DFT (PBEsol) run on wurtzite ZnS [P63mc], +0.75% biaxial strain in the (0001) plane finished: elastic stiffness constant C33 = 145.4 GPa, elastic stiffness constant C44 = 28.63 GPa, elastic strain energy = 0.642 meV/atom, avg. in-plane stress (+ = tension) = 1.177 GPa, ν (Hill average) = 0.305, speed of sound (longitudinal, polycrystalline) = 5.373 km s⁻¹ [experiment: unstrained ZnS (P63mc): C33 138 GPa (single crystal, ultrasonic), C44 28.6 GPa, Poisson's ratio 0.31 (single crystal); unstrained ZnS (sphalerite, F-43m): longitudinal speed of sound 5.38 km/s (isotropic polycrystalline average)]
DFT (PBEsol) run on MgZn2O3 [P3m1], +1.5% uniaxial strain along [0001] finished: elastic stiffness constant C33 = 231.7 GPa, elastic stiffness constant C44 = 33.93 GPa, elastic strain energy = 1.197 meV/atom, uniaxial normal stress (compression negative) = 2.697 GPa, ν (Hill average) = 0.359, speed of sound (longitudinal, polycrystalline) = 6.317 km s⁻¹
DFT (PBEsol) run on MgCdSe2 [P3m1] finished: elastic stiffness constant C33 = 74.96 GPa, elastic stiffness constant C44 = 13.06 GPa, ν (Hill average) = 0.366, speed of sound (longitudinal, polycrystalline) = 3.924 km s⁻¹, speed of sound (shear waves, polycrystal) = 1.802 km s⁻¹, elastic Debye temperature θ_D = 201.0 K
DFT (PBEsol) run on Ba2CuO2Br [R-3m] finished: elastic stiffness constant C33 = 66.97 GPa, elastic stiffness constant C44 = 13.96 GPa, ν (Hill average) = 0.355, speed of sound (longitudinal, polycrystalline) = 3.664 km s⁻¹, speed of sound (shear waves, polycrystal) = 1.738 km s⁻¹, elastic Debye temperature θ_D = 198.5 K
DFT (PBEsol) run on defect chalcopyrite HgAl₂Se₄ finished: elastic stiffness constant C33 = 53.70 GPa, elastic stiffness constant C44 = 29.62 GPa, ν (Hill average) = 0.267, speed of sound (longitudinal, polycrystalline) = 3.450 km s⁻¹, speed of sound (shear waves, polycrystal) = 1.945 km s⁻¹, elastic Debye temperature θ_D = 219.3 K
DFT (PBEsol) run on ScInAl2N4 [R3m] finished: elastic stiffness constant C33 = 488.2 GPa, elastic stiffness constant C44 = 126.4 GPa, ν (Hill average) = 0.238, speed of sound (longitudinal, polycrystalline) = 8.617 km s⁻¹, speed of sound (shear waves, polycrystal) = 5.053 km s⁻¹, elastic Debye temperature θ_D = 771.7 K
DFT (PBEsol) run on AlBNP [P3m1, trigonal] finished: elastic stiffness constant C33 = 393.5 GPa, elastic stiffness constant C44 = 78.26 GPa, ν (Hill average) = 0.226, speed of sound (longitudinal, polycrystalline) = 10.39 km s⁻¹, speed of sound (shear waves, polycrystal) = 6.180 km s⁻¹, elastic Debye temperature θ_D = 904.2 K
DFT (PBEsol) run on HfVNbN₃ [I4mm, tetragonal] finished: elastic stiffness constant C33 = 515.5 GPa, elastic stiffness constant C44 = 46.21 GPa, polarization-averaged intraband plasma energy = 6.622 eV, bare in-plane plasma frequency ω_p,ab = 8.063 eV, c-axis Drude plasma frequency = 1.242 eV, orientationally averaged ρλ figure of merit = 6.874 10⁻¹⁶ Ω m²
DFT (PBEsol) run on NiSb [P6₃/mmc, hexagonal], keeping the NiAs lattice finished: elastic stiffness constant C33 = 384.1 GPa, elastic stiffness constant C44 = 166.5 GPa, largest on-site spin moment = 0.000 Bohr magnetons, ν (Hill average) = 0.370, speed of sound (longitudinal, polycrystalline) = 6.269 km s⁻¹, speed of sound (shear waves, polycrystal) = 2.844 km s⁻¹
DFT (PBEsol) run on CdP2O6 [P-31m] finished: elastic stiffness constant C33 = 220.7 GPa, elastic stiffness constant C44 = 51.59 GPa, ν (Hill average) = 0.286, speed of sound (longitudinal, polycrystalline) = 7.655 km s⁻¹, speed of sound (shear waves, polycrystal) = 4.193 km s⁻¹, elastic Debye temperature θ_D = 651.2 K
DFT (PBEsol) run on TiTaNbC₃ [I4mm, tetragonal] finished: elastic stiffness constant C33 = 686.7 GPa, elastic stiffness constant C44 = 184.7 GPa, polarization-averaged intraband plasma energy = 6.465 eV, bare in-plane plasma frequency ω_p,ab = 6.447 eV, c-axis Drude plasma frequency = 6.501 eV, orientationally averaged ρλ figure of merit = 8.748 10⁻¹⁶ Ω m²
DFT (PBEsol) run on Ta₂RhAl₅ [P4/mmm, tetragonal] finished: elastic stiffness constant C33 = 234.7 GPa, elastic stiffness constant C44 = 90.10 GPa, ν (Hill average) = 0.279, speed of sound (longitudinal, polycrystalline) = 5.656 km s⁻¹, speed of sound (shear waves, polycrystal) = 3.131 km s⁻¹, elastic Debye temperature θ_D = 416.6 K
DFT (PBEsol) run on CdZrO3 [R-3] finished: elastic stiffness constant C33 = 173.1 GPa, elastic stiffness constant C44 = 34.09 GPa, ν (Hill average) = 0.361, speed of sound (longitudinal, polycrystalline) = 5.764 km s⁻¹, speed of sound (shear waves, polycrystal) = 2.689 km s⁻¹, elastic Debye temperature θ_D = 381.6 K
r2SCAN meta-GGA run on W₇Ta [P4̄m2, tetragonal] finished: elastic stiffness constant C33 = 584.5 GPa, elastic stiffness constant C44 = 90.79 GPa, ν (Hill average) = 0.310, speed of sound (longitudinal, polycrystalline) = 5.057 km s⁻¹, speed of sound (shear waves, polycrystal) = 2.655 km s⁻¹, elastic Debye temperature θ_D = 348.3 K
PBE+D3(BJ) run on Janus SnSSe [P3m1, trigonal], (0001) plane strained biaxially by +1% finished: elastic stiffness constant C33 = 30.42 GPa, elastic stiffness constant C44 = 11.88 GPa, elastic strain energy = 1.737 meV/atom, avg. in-plane stress (+ = tension) = 1.231 GPa, ν (Hill average) = 0.245
DFT (PBEsol) run on SnSi₇ [P3m1, trigonal] finished: elastic stiffness constant C33 = 188.4 GPa, elastic stiffness constant C44 = 40.69 GPa, ν (Hill average) = 0.266, empirically predicted hardness H_V = 6.924 GPa, speed of sound (longitudinal, polycrystalline) = 6.880 km s⁻¹, speed of sound (shear waves, polycrystal) = 3.887 km s⁻¹
DFT (PBEsol) run on Nb2C [P-3m1] finished: elastic stiffness constant C33 = 427.8 GPa, elastic stiffness constant C44 = 32.62 GPa, polarization-averaged intraband plasma energy = 3.188 eV, bare in-plane plasma frequency ω_p,ab = 3.160 eV, c-axis Drude plasma frequency = 3.245 eV, orientationally averaged ρλ figure of merit = 19.48 10⁻¹⁶ Ω m²
r2SCAN+D3(BJ) run on TiNbCP [P4/mmm] finished: elastic stiffness constant C33 = 475.1 GPa, elastic stiffness constant C44 = 99.69 GPa, ν (Hill average) = 0.234, speed of sound (longitudinal, polycrystalline) = 8.240 km s⁻¹, speed of sound (shear waves, polycrystal) = 4.856 km s⁻¹, elastic Debye temperature θ_D = 680.0 K
DFT (PBEsol) run on GaAlN₂ [R3̄m, rhombohedral] finished: elastic stiffness constant C33 = 588.1 GPa, elastic stiffness constant C44 = 147.7 GPa, ν (Hill average) = 0.210, speed of sound (longitudinal, polycrystalline) = 9.122 km s⁻¹, speed of sound (shear waves, polycrystal) = 5.525 km s⁻¹, elastic Debye temperature θ_D = 878.4 K
DFT (PBEsol) run on CdZnSSe [P3m1, trigonal], keeping the HgZnSSe lattice finished: elastic stiffness constant C33 = 113.7 GPa, elastic stiffness constant C44 = 18.27 GPa, ν (Hill average) = 0.334, speed of sound (longitudinal, polycrystalline) = 4.109 km s⁻¹, speed of sound (shear waves, polycrystal) = 2.054 km s⁻¹, elastic Debye temperature θ_D = 238.5 K
r2SCAN meta-GGA run on TaMo₂N₃ [P6̄2m, hexagonal] finished: elastic stiffness constant C33 = 788.1 GPa, elastic stiffness constant C44 = 129.2 GPa, ν (Hill average) = 0.280, speed of sound (longitudinal, polycrystalline) = 7.416 km s⁻¹, speed of sound (shear waves, polycrystal) = 4.102 km s⁻¹, elastic Debye temperature θ_D = 624.9 K
r2SCAN meta-GGA run on NbWSi₄ [P4/mmm, tetragonal] finished: elastic stiffness constant C33 = 491.1 GPa, elastic stiffness constant C44 = 213.2 GPa, polarization-averaged intraband plasma energy = 3.822 eV, bare in-plane plasma frequency ω_p,ab = 4.385 eV, orientationally averaged ρλ figure of merit = 22.52 10⁻¹⁶ Ω m², resistivity–mean free path product in the basal plane = 17.27 10⁻¹⁶ Ω m²
DFT (PBEsol) run on Sc4C3 [R-3m] finished: elastic stiffness constant C33 = 184.5 GPa, elastic stiffness constant C44 = 54.12 GPa, ν (Hill average) = 0.348, speed of sound (longitudinal, polycrystalline) = 7.376 km s⁻¹, speed of sound (shear waves, polycrystal) = 3.559 km s⁻¹, elastic Debye temperature θ_D = 476.1 K
DFT (PBEsol) run on ZrTiNb₂N₄ [I4̄m2, tetragonal] finished: elastic stiffness constant C33 = 677.0 GPa, elastic stiffness constant C44 = 107.6 GPa, ν (Hill average) = 0.278, speed of sound (longitudinal, polycrystalline) = 8.334 km s⁻¹, speed of sound (shear waves, polycrystal) = 4.618 km s⁻¹, elastic Debye temperature θ_D = 698.2 K
DFT (PBEsol) run on In₂GaN₃ [P3̄m1, trigonal] finished: elastic stiffness constant C33 = 390.5 GPa, elastic stiffness constant C44 = 103.2 GPa, ν (Hill average) = 0.284, speed of sound (longitudinal, polycrystalline) = 6.256 km s⁻¹, speed of sound (shear waves, polycrystal) = 3.434 km s⁻¹, elastic Debye temperature θ_D = 505.6 K
DFT (PBEsol) run on defect chalcopyrite ZnIn₂Se₄ finished: elastic stiffness constant C33 = 50.22 GPa, elastic stiffness constant C44 = 25.33 GPa, ν (Hill average) = 0.267, speed of sound (longitudinal, polycrystalline) = 3.300 km s⁻¹, speed of sound (shear waves, polycrystal) = 1.860 km s⁻¹, elastic Debye temperature θ_D = 206.6 K
DFT (PBEsol) run on CuAu-ordered InGaP₂ [P4̄m2, tetragonal] finished: elastic stiffness constant C33 = 113.2 GPa, elastic stiffness constant C44 = 52.25 GPa, ν (Hill average) = 0.270, empirically predicted hardness H_V = 6.108 GPa, speed of sound (longitudinal, polycrystalline) = 5.331 km s⁻¹, speed of sound (shear waves, polycrystal) = 2.991 km s⁻¹
DFT-LDA run on ScGaPAs [R3m, rhombohedral], keeping the InGaPAs lattice finished: elastic stiffness constant C33 = 117.7 GPa, elastic stiffness constant C44 = 0.94 GPa, ν (Hill average) = 0.445
DFT (PBEsol) run on Sc₂InAlN₄ [R3̄m, rhombohedral] finished: elastic stiffness constant C33 = 422.8 GPa, elastic stiffness constant C44 = 107.1 GPa, ν (Hill average) = 0.257, speed of sound (longitudinal, polycrystalline) = 8.282 km s⁻¹, speed of sound (shear waves, polycrystal) = 4.738 km s⁻¹, elastic Debye temperature θ_D = 708.2 K
DFT (PBEsol) run on AlBAs₂ [P3m1, trigonal] finished: elastic stiffness constant C33 = 244.6 GPa, elastic stiffness constant C44 = 46.35 GPa, ν (Hill average) = 0.231, empirically predicted hardness H_V = 8.995 GPa, speed of sound (longitudinal, polycrystalline) = 6.289 km s⁻¹, speed of sound (shear waves, polycrystal) = 3.721 km s⁻¹
DFT (PBEsol) run on MgSO4 [I-4] finished: elastic stiffness constant C33 = 22.17 GPa, elastic stiffness constant C44 = 5.99 GPa, ν (Hill average) = 0.213, speed of sound (longitudinal, polycrystalline) = 3.330 km s⁻¹, speed of sound (shear waves, polycrystal) = 2.010 km s⁻¹, elastic Debye temperature θ_D = 255.7 K
r2SCAN meta-GGA run on Mo₂TaC₂N [P3̄m1, trigonal] finished: elastic stiffness constant C33 = 503.7 GPa, elastic stiffness constant C44 = 127.4 GPa, polarization-averaged intraband plasma energy = 5.951 eV, bare in-plane plasma frequency ω_p,ab = 6.643 eV, c-axis Drude plasma frequency = 4.239 eV, orientationally averaged ρλ figure of merit = 7.992 10⁻¹⁶ Ω m²